Computed values

Within r2SCAN meta-GGA, a 2D sheet of WNbS₂Se₂ is found to have a DOS within ~0.2 eV of EF of 0.460 states/eV per atom.
tetragonal SnGe [I4̄m2, No. 119] (P = 2 GPa) was studied in DFT (PBE), where its DOS within ~0.2 eV of EF equals 0.412 states/eV per atom and its average band velocity magnitude at EF equals 12.82 10⁵ m/s.
Within DFT (PBEsol), FeB-type NiY [Pnma, No. 62] is found to have a DOS within ~0.2 eV of EF of 0.742 states/eV per atom and a Tm of 1350 K. Measurements on it find a melting point of 1343 K (polycrystal, time-temperature thermal analysis).
Within DFT (PBEsol), dhcp Al is found to have a DOS within ~0.2 eV of EF of 0.407 states/eV per atom and an average band velocity magnitude at EF of 12.66 10⁵ m/s.
monoclinic Ni₂PdPtSi₄ [Pm, No. 6] (under biaxial strain of -2% in the (001) plane) was studied in DFT (PBEsol), where its DOS within ~0.2 eV of EF equals 0.325 states/eV per atom.
Within DFT-LDA, orthorhombic MoTaTi₂Si₄ [Pmm2, No. 25] (under biaxial strain of -1.5% in the (001) plane) is found to have a DOS within ~0.2 eV of EF of 0.476 states/eV per atom.
Within LDA (VWN), cubic Cr₃Si [Pm3̄n, No. 223] is found to have a DOS within ~0.2 eV of EF of 0.691 states/eV per atom.
Within revPBE, tetragonal AlAg₂Pt₂As [P4mm, No. 99] (under biaxial strain of +1% in the (100) plane) is found to have a DOS within ~0.2 eV of EF of 0.542 states/eV per atom.
Within DFT-LDA, a sheet of HfTaTe4 (+3% biaxial strain in its plane) is found to have a DOS within ~0.2 eV of EF of 0.541 states/eV per atom.
Within DFT (PBEsol), rhombohedral AlMo [R3̄m, No. 166] is found to have a DOS within ~0.2 eV of EF of 0.644 states/eV per atom, an average band velocity magnitude at EF of 5.839 10⁵ m/s, a C11 of 250.4 GPa, a C12 of 202.6 GPa, a C13 of 101.3 GPa and a C33 of 344.7 GPa.
orthorhombic CuAuO₄ [Amm2, No. 38] (P = 4 GPa) was studied in vdW-DF-C09, where its DOS within ~0.2 eV of EF equals 0.574 states/eV per atom.
Within r2SCAN meta-GGA, θ-TaN (+2.4% uniaxial strain parallel to [0001]) is found to have a DOS within ~0.2 eV of EF of 0.027 states/eV per atom, an E_strain of 15.09 meV atom⁻¹ and a uniaxial normal stress (compression negative) of 18.45 GPa.
orthorhombic TaWSi₂ [Pmc2₁, No. 26] was studied in WC+SOC, where its DOS within ~0.2 eV of EF equals 0.626 states/eV per atom.
Within WC, rhombohedral Ca₂P [R3̄m, No. 166] ((0001)-plane biaxial strain: -1.5%, cell clamped out of plane) is found to have a DOS within ~0.2 eV of EF of 0.596 states/eV per atom and an average band velocity magnitude at EF of 3.003 10⁵ m/s.
Within r2SCAN meta-GGA, tetragonal ZrHfN₂ [P4/mmm, No. 123] is found to have a DOS within ~0.2 eV of EF of 0.301 states/eV per atom.
Within r2SCAN meta-GGA, B2 NbRu [Pm-3m] is found to have a DOS within ~0.2 eV of EF of 1.502 states/eV per atom and an average band velocity magnitude at EF of 3.230 10⁵ m/s.
Within DFT (PBEsol), orthorhombic NiPtGeSi [Pmn2₁, No. 31] (under biaxial strain of +1.2% in the (001) plane) is found to have a DOS within ~0.2 eV of EF of 0.267 states/eV per atom, an E_strain of 3.109 meV atom⁻¹ and a mean in-plane stress (negative in compression) of 2.946 GPa.
A15 V3Pb [Pm-3n] (-0.8% uniaxial strain along [111]) was studied in SCAN, where its DOS within ~0.2 eV of EF equals 1.135 states/eV per atom.
tetragonal AlScIn₂O₆ [P4/mmm, No. 123] was studied in r2SCAN meta-GGA, where its DOS within ~0.2 eV of EF equals 0.248 states/eV per atom.
Within DFT (PBE), hexagonal Sn₂CuNi₃ [P6̄m2, No. 187] is found to have a DOS within ~0.2 eV of EF of 0.476 states/eV per atom.
GaInAsSb [R3m] was studied in PBE+D3(BJ), where its DOS within ~0.2 eV of EF equals 0.117 states/eV per atom, its modulus of rigidity (Hill average) equals 22.71 GPa, its E_VRH equals 58.93 GPa, its C11 equals 77.84 GPa, its C12 equals 34.94 GPa and its C13 equals 28.91 GPa.
hexagonal AgYO₂ [P6̄m2, No. 187] (initially P6̄m2) was studied in LAK (remark: doubtful), where its DOS within ~0.2 eV of EF equals 0.061 states/eV per atom.
monoclinic Ni₃PtGeSi₃ [Pm, No. 6] (uniaxial [001] strain of +3%, laterally clamped) was studied in DFT-LDA, where its DOS within ~0.2 eV of EF equals 0.368 states/eV per atom.
InTi₂C MAX phase (+1.5% uniaxial strain parallel to [112̄0]) was studied in DFT (PBE), where its DOS within ~0.2 eV of EF equals 0.311 states/eV per atom, its E_strain equals 2.747 meV atom⁻¹ and its uniaxial normal stress (compression negative) equals 3.759 GPa.